## Co3RuSi4 in #146
PBEsol results
density of states within about 0.2 eV of the Fermi energy: 0.604 states/eV per atom
degree of spin polarisation around EF: -36.76 %
largest local spin magnetic moment μ_spin: 0.249 μ_B

## ordered ZrS1.25Se0.75 in #6
GFN1-xTB (tight binding) results
remark: doubtful: it relaxed to a cell whose proportions differ from the given one's by over 8%
reciprocal of the direction-averaged inverse hole effective mass: 0.736 m0

## calcium copper titanium oxide (CaCu3Ti4O12) in #204, -0.75% isotropic strain within the (111) plane
PBEsol results
unit-cell edge length a: 7.351 Å
D_calc: 5.136 g/cm^3
average nearest-neighbor distance: 1.975 Å
minimum first-shell distance around Ca: 2.569 Å
maximum distance from Ca to its first-shell neighbors: 2.588 Å
out-of-plane strain ε⊥ for the (111) orientation: 0.678 %
experiment: unstrained CaCu3Ti4O12 (Im-3): a = 7.391 Å (ceramic)

## molybdenum monocarbide (MoC) in #194
PBE results
remark: doubtful: it includes the strain energy of another functional's geometry
formation energy per atom: -0.1 eV atom⁻¹
experiment: MoC (simple hexagonal, P-6m2): formation enthalpy -0.0435 eV/atom (298 K)

## SnTe2O6 in #205
PBE results
calculated E_gap: 3.3 eV

## RuCoSi4 in #123, under an applied pressure of 16 GPa
PBE results
unit-cell edge length a: 3.630 Å
lattice parameter c: 5.867 Å
D_calc: 5.851 g/cm^3
average nearest-neighbor distance: 2.278 Å
minimum first-shell distance around Ru: 2.423 Å
maximum distance from Ru to its first-shell neighbors: 2.423 Å

## monoclinic tungstic oxide in #14, +1.6% isotropic strain within the (001) plane
PBE results
average volume per atom: 14 Å³ per atom
experiment: unstrained WO3 (P21/c): volume 13.22 Å³/atom (diffraction)

## Cd5MgS2Se4 in P3m1
PET-OMat-S (machine-learned potential) results
bulk elastic modulus: 47 GPa

## α-quartz SiO2 in P3121, +1.5% biaxial strain in the (0001) plane
non-SCC DFTB (tight binding) results
average volume per atom: 13 Å³ per atom
experiment: unstrained SiO2 (P3221): volume 12.56 Å³/atom (diffraction)

## niobia (Nb2O5) in #59
r2SCAN results
average volume per atom: 14 Å³ per atom
experiment: Nb2O5 (C2/c): volume 11.91 Å³/atom (diffraction)

## MoSi2-type Au2Al, ε_[001] = -2%, uniaxial
PBEsol results
remark: without LO-TO splitting
ω_max(Γ): 198 cm^-1

## Sc2TaVO8 in #82, -2% isotropic strain within the (001) plane
r2SCAN results
average volume per atom: 10 Å³ per atom

## L12 Ni3Fe
PET-OMat-S (machine-learned potential) results
longitudinal wave velocity of the polycrystalline aggregate: 5.739 km s⁻¹
S-wave velocity of the polycrystalline material: 3.298 km s⁻¹
Debye temperature from elastic wave velocities: 490.3 K
experiment: Ni3Fe (phase not stated): Debye temperature 400 K (calorimetric, approximate value, specific heat)

## MnCo7 in #123, +2% isotropic strain within the (110) plane
PBE results
net magnetic moment μ: 1.9 μ_B/atom

## magnesium metasilicate (MgSiO3) in #12, +1.5% isotropic strain within the (100) plane
rigid-ion Morse (force field) results
lowest optical-branch frequency at the BZ center (negative for an imaginary mode): 157.7 cm^-1

## anatase-type zirconium oxide
PBE results
remark: doubtful: it includes the strain energy of another functional's geometry
formation energy per atom: -3.4 eV atom⁻¹
experiment: ZrO2 (P21/c): formation enthalpy -1101 kJ/mol (at 298.15 K)